Simulation summary

1. SiO2 (No. 182), +0.8% uniaxial strain along [0001]: AM05 (remark: without LO-TO splitting) top zone-centre optical mode 1218 1/cm; vs measured: unstrained SiO2 (rutile (stishovite), P42/mnm): highest zone-centre phonon 967 cm⁻¹ (Raman scattering)
2. ZrRuAl2 (F-43m): DFT (LDA) (remark: without LO-TO splitting) top zone-centre optical mode 347 1/cm
3. Sc2S (No. 164), +2.4% uniaxial strain along [1-100]: DFT-PBEsol (remark: without LO-TO splitting) top zone-centre optical mode 347 1/cm
4. ilmenite-type MgGeO3 (R-3), -3% uniaxial strain along [0001], other dimensions held: r2SCAN+D3(BJ) (remark: without LO-TO splitting) top zone-centre optical mode 751 1/cm; vs measured: unstrained MgGeO3 (R-3): highest zone-centre phonon 722 cm⁻¹ (powder, Raman and infrared spectroscopy)
5. InAs (No. 205): GAM (remark: without LO-TO splitting) top zone-centre optical mode 187 1/cm; vs measured: InAs (F-43m): highest zone-centre phonon 214.8 cm⁻¹
6. Mo2SrBaO8 (No. 6), -0.8% biaxial strain in the (100) plane: hybrid DFT (HSE06) (remark: without LO-TO splitting) top zone-centre optical mode 958 1/cm; vs measured: unstrained Mo2SrBaO8 (alloy, I41/a): highest zone-centre phonon 892 cm⁻¹ (FT-Raman)
7. Tl3SbS3 (No. 8), on the lattice of In3SbS3: DFT-PBEsol (remark: without LO-TO splitting) top zone-centre optical mode 301 1/cm; vs measured: unstrained Tl3SbS3 (R3m): highest zone-centre phonon 326 cm⁻¹ (powder, 77 K, infrared absorption)
8. GaAl3AsSb3 (Amm2), at 2 GPa: PET-OMAD-S (machine-learned potential) (remark: without LO-TO splitting) top zone-centre optical mode 359 1/cm
9. NiPdSi (No. 131): DFT (r2SCAN) (remark: without LO-TO splitting) top zone-centre optical mode 402 1/cm
10. C (No. 227): r2SCAN+D4 (remark: without LO-TO splitting) top zone-centre optical mode 1330 1/cm; vs measured: highest zone-centre phonon 1332.3 cm⁻¹ (diamond, triply degenerate, only first-order mode, Raman)
11. TiCaF6 (No. 225): DFT (LDA) (remark: without LO-TO splitting) top zone-centre optical mode 673 1/cm
12. B3As2Sb (No. 44), +2.4% biaxial strain in the (010) plane: DFT-PBEsol (remark: without LO-TO splitting) top zone-centre optical mode 661 1/cm
13. ZnCs2F5 (No. 123), +2% biaxial strain in the (001) plane, other dimensions held: DFT (r2SCAN) (remark: without LO-TO splitting) top zone-centre optical mode 465 1/cm
14. La3SbBiAs (No. 15), at 1 GPa: DFT-PBEsol (remark: without LO-TO splitting) top zone-centre optical mode 152 1/cm
15. Al2GaBAs4 (No. 156): hybrid DFT (HSE06) (remark: without LO-TO splitting) top zone-centre optical mode 638 1/cm
16. RhBaAs2 (No. 166): SevenNet-0 (machine-learned potential) (remark: doubtful: it relaxed to a cell whose proportions differ from the given one's by over 8%; without LO-TO splitting) top zone-centre optical mode 154 1/cm
17. calcium titanate-type Al2MgO4, +1.5% uniaxial strain along [100]: DFT-PBEsol (remark: without LO-TO splitting) top zone-centre optical mode 786 1/cm; vs measured: unstrained Al2MgO4 (cubic spinel, Fd-3m): highest zone-centre phonon 768 cm⁻¹ (single crystal, confocal Raman)
18. alpha-GeTe (R3m), -0.8% biaxial strain in the (10-10) plane: DFT-PBEsol (remark: without LO-TO splitting) top zone-centre optical mode 115 1/cm; vs measured: unstrained GeTe (rhombohedral ferroelectric, R3m): highest zone-centre phonon 127 cm⁻¹ (Raman scattering)
19. CsPbI3 (Cmcm): DFT (r2SCAN) (remark: without LO-TO splitting) top zone-centre optical mode 106 1/cm
20. SnNi4Ag (No. 216): hybrid DFT (HSE06) (remark: without LO-TO splitting) top zone-centre optical mode 347 1/cm
21. Au2Cu (No. 12), on the lattice of PdAu2: DFT (r2SCAN) (remark: without LO-TO splitting) top zone-centre optical mode 141 1/cm
22. Y2NS (No. 160): DFT-PBEsol (remark: without LO-TO splitting) top zone-centre optical mode 406 1/cm
23. D019 Co3W (No. 194), -1.5% biaxial strain in the (10-10) plane: DFT-PBEsol (remark: without LO-TO splitting) top zone-centre optical mode 332 1/cm
24. stannite SnCdCu2Te4, +1.6% uniaxial strain along [001]: DFT (r2SCAN) (remark: without LO-TO splitting) top zone-centre optical mode 186 1/cm; vs measured: unstrained SnCdCu2Te4 (I-42m): highest zone-centre phonon 196 cm⁻¹ (powder, Raman)
25. ScBrI2 (C2/m), at 1.5 GPa: r2SCAN+D3(BJ) (remark: without LO-TO splitting) top zone-centre optical mode 273 1/cm
26. LiHfSc2 (No. 123): hybrid DFT (HSE06) (remark: without LO-TO splitting) top zone-centre optical mode 319 1/cm
27. tetradymite-type Bi2Te2Se, +1.8% shear strain between [11-20] and [1-100]: GFN1-xTB (tight binding) (remark: without LO-TO splitting) top zone-centre optical mode 179 1/cm; vs measured: unstrained Bi2Te2Se (R-3m): highest zone-centre phonon 154.7 cm⁻¹ (4 K, Raman scattering)
28. Pt2Ta (No. 71), +2.4% shear strain between [100] and [010]: DFT-PBEsol (remark: without LO-TO splitting) top zone-centre optical mode 173 1/cm
29. NbTlNa2O4 (No. 121), -2% biaxial strain in the (001) plane: DFT-PBEsol (remark: without LO-TO splitting) top zone-centre optical mode 799 1/cm
30. ZnMg5S2Te4 (No. 156), -1.2% biaxial strain in the (0001) plane: hybrid DFT (HSE06) (remark: without LO-TO splitting) top zone-centre optical mode 377 1/cm
31. BaSe3 (No. 12): DFT-PBEsol (remark: without LO-TO splitting) top zone-centre optical mode 170 1/cm
32. Si2CGe (No. 42): DFT (LDA) (remark: without LO-TO splitting) top zone-centre optical mode 704 1/cm